At the EAM (force field) level, CoPdNi in P3m1 (remark: without LO-TO splitting) shows a highest optical phonon frequency at Γ of 263 cm-1. According to PBEsol, the (11-20) surface of GaAlNP in P3m1 (3.5 Å film) has an ionisation energy of 5.67 eV. According to PET-OMat-S (machine-learned potential), GaInN3Sc in P3m1 has a C44 of 80.15 GPa, a Hill-averaged Poisson ratio of 0.298, a polycrystalline longitudinal sound velocity of 6.650 km/s, an aggregate shear-wave velocity VS of 3.569 km/s and an elastic-constant Debye temperature TD of 526.5 K. At the SevenNet-l3i5 (machine-learned potential) level, PdPtSi(100) in I-4m2 (t_film = 6.1 Å) (remark: doubtful) shows a γ_surf of 1.23 J m⁻². At the HSE06@PBE level, ditantalum pentoxide(010) in Pmmn (t_film = 6.5 Å) shows a calculated Eg (direct) of 4.829 eV. When bulk Ta2O5 (Amm2) is measured, the band gap is 4.0 eV (powder, diffuse reflectance). At the LDA level, Cu3Fe(110) in P4/mmm (t_film = 5.4 Å) shows a WF of 4.50 eV. At the LDA level, Pb2ZrTiO6 in Amm2 shows a hole conductivity effective mass (directional harmonic mean) of 0.526 mₑ. At the LDA level, the (001) surface of rock-salt AgCl in Fm-3m (21.8 Å film) (remark: doubtful: it includes the strain energy of another functional's geometry) shows a γ_surf of 0.36 J m⁻². At the r2SCAN level, AuIn(110) in P4/mmm (t_film = 13.4 Å) shows a WF of 4.33 eV. At the MS2 level, germanium-I(001) (8.5 Å layer with hydrogen surface passivation) shows an ionisation energy of 5.02 eV. According to PBE, As2Mg2Sr in P-3m1 (at a (0001) biaxial strain of -3%, indices referred to the ordered structure's axes) has a calculated widest gap in the density of states around EF of 1.292 eV and a calculated occupied-unoccupied gap of 1.292 eV. According to PBEsol, HfNTi(100) in Cmmm (t_film = 3.5 Å) has a N(E) within ~0.2 eV of EF of 0.771 states/eV per atom.